VHf₂ScC₄ (P2/m) by DFT-r2SCAN → formation energy -0.83 eV per atom
In₂Au₄SbBi (Cccm) by DFT-PBEsol (remark: doubtful) → density of states within about 0.4 eV of the Fermi level 0.406 states/eV per atom
Sn₃SiS₄Se₄ (P2/m), +0.75% biaxial strain in the (100) plane by rev-vdW-DF2 → volume 23.9 Å³ per atom
ZnPtY₂ (P4/mmm) by DFT-HSE06 → density of states within about 0.2 eV of the Fermi level 0.470 states/eV per atom, mean Fermi velocity 5.487 10⁵ m/s, shear modulus (Hill average) 40.74 GPa, Young's modulus (Hill average) 105.4 GPa, elastic constant C11 142.5 GPa, elastic constant C12 61.06 GPa
Ag₅LaSe₄ (C2/m), -0.8% biaxial strain in the (100) plane by SG4 → volume 23.0 Å³ per atom
ZrS₂O₆ (P3̄m1) by DFT (LDA) → hole mass (harmonic mean over directions) 1.566 m_e
Cd₂Fe₃Ti (P4/mmm) by BLYP (remark: doubtful: it includes the strain energy of another functional's geometry) → formation energy 0.23 eV per atom
CdLaPS (R3̄m) by DFT-r2SCAN → shear modulus (Hill average) 26.55 GPa, Young's modulus (Hill average) 69.93 GPa, elastic constant C11 101.9 GPa, elastic constant C12 53.77 GPa, elastic constant C13 43.11 GPa
Co₃Fe (P4/mmm) by DFT (LDA) (remark: not the ground state; doubtful) → net magnetic moment 0.00 μB per atom
InAuNi (Imma), +1.6% uniaxial strain along [010] by DFT-r2SCAN → density of states within about 0.2 eV of the Fermi level 0.424 states/eV per atom, energy relative to the unstrained cell 0.951 meV/atom, uniaxial stress, positive in tension 1.186 GPa
NiMnTe (R3m) by SevenNet-0 (machine-learned potential) → shear modulus (Hill average) 30.92 GPa, Young's modulus (Hill average) 84.68 GPa, highest zone-centre vibration of the computed cell 201.5 cm⁻¹, Poisson's ratio (Hill average) 0.369, longitudinal speed of sound in a polycrystal 4.417 km/s, transverse speed of sound in a polycrystal 2.011 km/s
C₈H₂₀Cu₂I₂N₄S₄ (P1̄), at 2 GPa by HSE06+D3(BJ) → calculated band gap 3.14 eV
In₄GeSb₂Se (I4̄2m) by DFT-PBEsol → elastic constant C44 26.04 GPa, Poisson's ratio (Hill average) 0.304, longitudinal speed of sound in a polycrystal 3.563 km/s, transverse speed of sound in a polycrystal 1.892 km/s, elastic Debye temperature 198.3 K
Sr₃Sc₃Ge₂NbO₁₄ (P321) by MACE-MPA-0 (machine-learned potential) → elastic constant C44 25.07 GPa, Poisson's ratio (Hill average) 0.413, longitudinal speed of sound in a polycrystal 5.196 km/s, transverse speed of sound in a polycrystal 1.998 km/s, elastic Debye temperature 274.9 K
Mo₂W₃Ta₃ (Immm), -1.2% uniaxial strain along [001] by HISS → volume 16.3 Å³ per atom
NiYSb (F4̄3m) by DFT-PBEsol → volume 20.5 Å³ per atom [measured: volume 20.96 Å³/atom (diffraction)]
MoPtGa (Cmmm) by r2SCAN+SOC → volume 15.2 Å³ per atom
Ga₆PtSr (P4/mmm) by DFT-r2SCAN → bulk modulus 78 GPa
Zn₆HgCdTe₈ (Cm), -1.5% uniaxial strain along [010] by DFT-r2SCAN → hole mass (harmonic mean over directions) 0.274 m_e, energy relative to the unstrained cell 1.317 meV/atom, uniaxial stress, positive in tension -0.885 GPa
FeMn₃Ti₄ (I4/mmm), I4/mmm order with 50% unlike pairs by mBEEF (remark: doubtful: it includes the strain energy of another functional's geometry) → formation energy -0.16 eV per atom
Pt₅Cr (Pm), +2.4% uniaxial strain along [010], other dimensions held by DFT-HSE06 → calculated band gap 0.00 eV
Mo5Ag3 (Cmm2) by DFT-r2SCAN → density 10.30 g/cm³, mean distance to the nearest neighbour 2.703 Å, lattice constant a 3.159 Å, lattice constant b 4.387 Å, lattice constant c 18.68 Å, mean distance from the Mo site to its first shell of neighbours 2.883 Å
β-MnO₂ (P4₂/mnm), +0.75% biaxial strain in the (001) plane by DFT-HSE06 → lattice constant a 4.402 Å, lattice constant c 2.843 Å, density 5.241 g/cm³, mean distance to the nearest neighbour 1.868 Å, shortest distance from Mn to its first shell of neighbours 1.868 Å, longest distance from Mn to its first shell of neighbours 1.901 Å [measured: unstrained MnO2 (polianite, P42/mnm): a = 4.44 Å; unstrained MnO2 (β, P42/mnm): density 5.03 g/cm³]
FeScSrBaO₆ (F4̄3m) by DFT-r2SCAN → largest spin moment on one atom 2.502 μB
double perovskite YNaCs₂Br₆, +1.6% biaxial strain in the (001) plane, other dimensions held by rSCAN → mean electron effective mass 1.43 electron masses
NbCu6Al5 (Cmmm) by PET-MAD-S 1.6 (machine-learned potential) (remark: doubtful: it relaxed to a cell whose proportions differ from the given one's by over 8%; without LO-TO splitting) → highest zone-center phonon frequency 380 cm⁻¹
Na2ScTiO4 (P2/m), +2.4% biaxial strain in the (001) plane, other dimensions held by PBEsol+DMFT → largest lasting moment of a d shell in the paramagnet 0.941 μB, largest instantaneous moment of a d shell 1.325 μB
Mg3Hg2Se5 (I-4m2) by DFT-r2SCAN → elastic constant C13 44.19 GPa, elastic constant C33 59.26 GPa, elastic constant C44 23.80 GPa, Poisson's ratio (Hill average) 0.356, longitudinal speed of sound in a polycrystal 3.692 km/s, transverse speed of sound in a polycrystal 1.747 km/s
InSn (P-6m2) by DFT-HSE06 (remark: doubtful: it includes the strain energy of another functional's geometry) → formation energy 0.11 eV per atom
MnPt₄Ru₅ (P4/mmm) by MACE-MPA-0 (machine-learned potential) (remark: not the ground state) → bulk modulus 277 GPa
GaNi₂BiO₆ (R3), -3.6% biaxial strain in the (11-20) plane by DFT-HSE06 → net magnetic moment 0.20 μB per atom
ZnPbSe₂ (Pmmn) by DFT-HSE06 (remark: doubtful: the k-points may have missed a band edge, or a crossing of bands) → calculated band gap 0.71 eV